First-principles data

| Compound | Space group | System | measured | Method | Remark | Result |
|---|---|---|---|---|---|---|
| MoRu3Al2 | Cmmm | - | - | PET-OMat-S (machine-learned potential) | - | formation energy -0.45 eV atom⁻¹ |
| YNi2Si2 | I4/mmm | -1% biaxial strain in the (110) plane | - | DFT-HSE06 | - | calculated band gap 0.00 eV |
| Hf2AsP | R3m | - | - | MACE-MPA-0 (machine-learned potential) | - | second-order elastic constant C44 103.3 GPa; isotropic Poisson ratio (VRH) 0.240; longitudinal acoustic velocity (polycrystalline average) 4.864 km/s; speed of sound (shear waves, polycrystal) 2.845 km/s; elastic Debye temperature θ_D 353.1 K |
| InGa2Al3Sb6 | P3m1 | biaxially strained by -1% in the (11-20) plane | - | r2SCAN+SOC | - | strain-induced change in total energy 2.120 meV per atom; half-trace of the in-plane stress tensor (compression negative) -1.136 GPa |
| Ga3AlP2Sb2 | P3m1 | +1% uniaxial strain along [11-20] | - | DFT-r2SCAN | - | average Poisson strain -0.218 % |
| ZnCAs2 | R-3m | - | - | DFT-HSE06 | - | calculated band gap 0.00 eV |
| L12 TiNi3 | - | - | - | DFT-PBEsol | - | electronic density of states near the Fermi level (within about 0.2 eV) 0.452 states/eV per atom; Fermi velocity averaged over the Fermi surface 1.979 10⁵ m/s; Voigt–Reuss–Hill shear modulus 109.4 GPa; Hill Young's modulus E_H 280.8 GPa; second-order elastic constant C11 323.5 GPa; second-order elastic constant C12 162.9 GPa |
| Sr3As2 | P-3m1 | - | - | WC | doubtful: it relaxed to a cell whose proportions differ from the given one's by over 8% | m_e* 0.15 m_0 |
| NbMnRu2 | P4/mmm | - | - | DFT-PBEsol | - | electronic density of states near the Fermi level (within about 0.2 eV) 0.520 states/eV per atom; Fermi velocity averaged over the Fermi surface 4.006 10⁵ m/s; electron spin polarization in an energy window around E_F 33.06 %; Voigt–Reuss–Hill shear modulus 108.9 GPa; Hill Young's modulus E_H 284.4 GPa; second-order elastic constant C11 378.0 GPa |
| Ti2AgCuAl2 | P-6m2 | - | - | HSEsol+SOC | - | V/N 15.2 Å3/atom |
| Ir3RhIn4 | Im-3m | - | - | r2SCAN+SOC | - | electronic density of states near the Fermi level (within about 0.4 eV) 0.468 states/eV per atom |
| HfNb3CN3 | Pm-3m | - | - | DFT-r2SCAN | - | electronic density of states near the Fermi level (within about 0.2 eV) 0.462 states/eV per atom |
| DyNi2O6 | P-31m | - | - | DFT-r2SCAN | - | magnetic moment 0.67 μ_B/atom |
| FePtCu2 | P4mm | at the lattice parameters of FeNiCu2 | - | r2SCAN+rVV10 | - | magnetic moment 0.76 μ_B/atom |
| LuOs2Al2B | P4/mmm | - | - | PET-OMat-S (machine-learned potential) | - | V/N 15.9 Å3/atom |
| ZrTe | P-6m2 | - | - | WC | - | calculated band gap 0.00 eV |
| Be2TeO | Cmmm | - | - | DFT (LDA) | - | V/N 13.7 Å3/atom |
| TaZrN2 | P-62m | - | - | DFT-PBEsol | - | calculated band gap 0.00 eV |
| B2 CoSi | - | - | - | DFT (LDA) | - | electronic density of states near the Fermi level (within about 0.4 eV) 0.697 states/eV per atom; electron spin polarization in an energy window around E_F -35.94 %; max. atomic spin moment m_s 0.502 μB |
| SnSi4Ge3C2 | Imm2 | - | - | DFT-r2SCAN | - | electronic density of states near the Fermi level (within about 0.4 eV) 0.128 states/eV per atom; maximum zone-centre vibrational frequency of the computational cell 716.4 1/cm; energy of mixing ΔE_mix (reference states: SnSi4Ge5 and SnSi4C5, both in space group Imm2) 291.6 meV per atom |
| WNb3Si3Ge | Pm | - | - | DFT-PBEsol | - | average distance from the Nb site to its 12 nearest neighbors 2.852 angstrom |
| CeCoGe3 | I4mm | +1% uniaxial deformation along [100] | unstrained CeCoGe3 (I4mm): volume 18.34 Å³/atom (diffraction) | r2SCAN+SOC | - | V/N 17.9 Å3/atom |
| Gd2Ru3Pt | R-3m | - | - | SevenNet-0 (machine-learned potential) | - | Voigt–Reuss–Hill shear modulus 18.59 GPa; Hill Young's modulus E_H 53.82 GPa; second-order elastic constant C11 211.5 GPa; second-order elastic constant C12 173.4 GPa; second-order elastic constant C13 137.5 GPa; second-order elastic constant C33 224.0 GPa |
| MgYPdCu | F-43m | - | - | DFT-PBEsol | without LO-TO splitting | maximum zone-center phonon frequency (no LO-TO splitting) 236 1/cm |